Measurements on Al0.75Ga0.25N (alloy, wurtzite, P63mc) find a band gap of 5.25 eV (film, 300 K, deep-UV photoluminescence). With G0W0@r²SCAN, we obtain for GaAl3N4 (space group Pm) (start: r²SCAN) a smallest vertical quasi-particle gap at the G₀W₀ level with an r²SCAN reference of 5.53 eV and an offset of the smallest direct gap above the band gap in G0W0 starting from r2SCAN of 0.00 eV.
Calculations on La2GeS (space group I41/amd) with r²SCAN+rVV10 yield a calculated density of 5.67 g/cm^3, a signed distance to the hull of all other phases (positive above) of -3 meV atom⁻¹, a crystal binding energy relative to isolated atoms of 5.66 eV atom⁻¹ and a density of states at the Fermi energy of 0.21 per eV per atom.
With r²SCAN+rVV10, we obtain for NaZn2GaTe4 (space group I-42m) a computed band-gap energy of 1.52 eV.
With r2SCAN, we obtain for a (041)-oriented surface of PdMg2Sr (space group Cmcm) a work function of 3.00 eV.